DFT results

According to HSE06+D3, Mn₅Si₃O₁₂ in Ia3̄d, cubic (remark: D3 may have made this false) has a net moment of 1.15 μB/atom. At the RPBE level, calcium gallate (CaGa₂O₄) in Pna2₁, orthorhombic shows an electronic permittivity of 3.48. According to MS2, tetragonal dimanganese antimonide in P4/nmm, tetragonal has an energy of formation of -0.09 eV/atom. Measurements on it find a formation enthalpy of -7.8 kcal/mol (298 K). At the rev-vdW-DF2 level, double perovskite barium magnesium tungstate shows a volume of 13.4 Å³/atom. In the lab, Ba2MgWO6 (Fm-3m) shows a volume of 13.35 Å³/atom (diffraction). According to PBE0, Reuss's bound, as under hydrostatic pressure, gillespite I (BaFeSi₄O₁₀) has a bulk modulus of 82 GPa. When it is measured, the bulk modulus is 62 GPa (gillespite I (tetragonal), single crystal, isothermal, static compression). According to r2SCAN+rVV10, yellow-phase CsSnI3 in Pnma has a volume of 43.4 Å³/atom. In the lab, CsSnI3 (Pnma) shows a volume of 43.59 Å³/atom (300 K, diffraction). At the vdW-DF3-opt2 level, Bi12SiO20 in I23 shows a bulk modulus of 63 GPa. Measurements on Bi12SiO20 (I23) find a bulk modulus of 63 GPa (powder, synchrotron X-ray diffraction under pressure). According to r2SCAN, TiAu₂ in I4/mmm, tetragonal has a lattice constant a of 3.435 Å and a lattice constant c of 8.588 Å. In experiments on it, a = 3.419 Å. At the optB88-vdW level, CeRhIn₅ in P4/mmm, tetragonal shows a volume of 23.9 Å³/atom. According to AM05, CsCl-type TlBr in Pm-3m has an elastic constant C33 of 38.2 GPa, an elastic constant C44 of 7.2 GPa and an elastic constant C66 of 7.2 GPa. When it is measured, the C44 is 7.56 GPa (cubic, single crystal, 293 K). According to optB88-vdW, barium (Ba) in Im3̄m, cubic has a longitudinal speed of sound of 2.15 km/s, a transverse speed of sound of 1.25 km/s and a Debye temperature of 101 K. In experiments on it, the longitudinal speed of sound is 2080 m/s (295 K), the transverse speed of sound is 1160 m/s (295 K) and the Debye temperature is 110 K (compiled low-temperature limit). According to SCAN, kesterite copper zinc germanium sulfide in I4̄, tetragonal has a lattice constant a of 5.295 Å and a lattice constant c of 10.514 Å. When Cu2ZnGeS4 (I-4) is measured, a = 5.342, c = 10.51 Å (X-ray diffraction). According to r2SCANh, Ta3N5 in Cmcm has a volume of 12.7 Å³/atom. Experimentally, Ta3N5 (Cmcm) has a volume of 12.82 Å³/atom (diffraction). According to HSEsol, cattierite (cobalt disulfide) has a spin moment of Co of 1.03 μB. In experiments on it, the ordered moment is 0.882 μB (pyrite type, single crystal, for Co, 20 K, unpolarised neutron diffraction). According to PBEsol, C15 NbCr₂ in Fd3̄m, cubic has a lattice constant a of 6.870 Å. When it is measured, a = 6.986 Å (MgCu2 type). At the PBE level, orthorhombic perovskite scandium aluminate shows a volume of 9.5 Å³/atom. Experiment gives ScAlO3 (Pnma) a volume of 9.30 Å³/atom (diffraction). According to BEEF-vdW, post-perovskite CaPtO₃ has a bulk modulus of 136 GPa. At the vdW-DF3-opt2 level, rocksalt tin telluride in Fm3̄m, cubic shows a lattice constant a of 6.359 Å. When it is measured, a = 6.313 Å (300 K). According to r2SCAN0, pyrochlore yttrium dititanate in Fd3̄m, cubic has a bulk modulus of 218 GPa. In experiments on Y2Ti2O7 (Fd-3m), the bulk modulus is 204 GPa (high-pressure X-ray diffraction). At the r2SCANh level, rhombohedral bismuth ferrite shows an elastic constant C33 of 155 GPa, an elastic constant C44 of 32.9 GPa and an elastic constant C66 of 55.7 GPa. Experiment gives it a C44 of 40 GPa (by acoustic pump-probe spectroscopy, on a single crystal). At the AM05 level, rock-salt KBr in Fm-3m shows an isotropic shear modulus of 7.40 GPa, an isotropic Young's modulus of 18.6 GPa, an isotropic Poisson's ratio of 0.258, an elastic constant C11 of 28.8 GPa, an elastic constant C12 of 4.8 GPa and an elastic constant C13 of 4.8 GPa. In experiments on it, the shear modulus is 7.2 GPa (rocksalt), the Young's modulus is 27 GPa, the Poisson's ratio is 0.3 (rocksalt), the C11 is 34.76 GPa (NaCl structure, single crystal, 298 K, adiabatic, ultrasonic) and the C12 is 5.8 GPa (adiabatic). At the r2SCAN-L level, monoclinic NaSbS2 in C2/c shows a volume of 24.2 Å³/atom. Measurements on NaSbS2 (P-1) find a volume of 23.95 Å³/atom (diffraction). At the revTPSS level, ilmenite NaBiO3 in R-3 shows an energy of formation of -1.19 eV/atom. At the B3LYP level, dysprosium oxide (Dy₂O₃) in Ia3̄, cubic shows an energy of formation of -3.92 eV/atom. Measurements on Dy2O3 (Ia-3) find a formation enthalpy of -1866 kJ/mol (α cubic).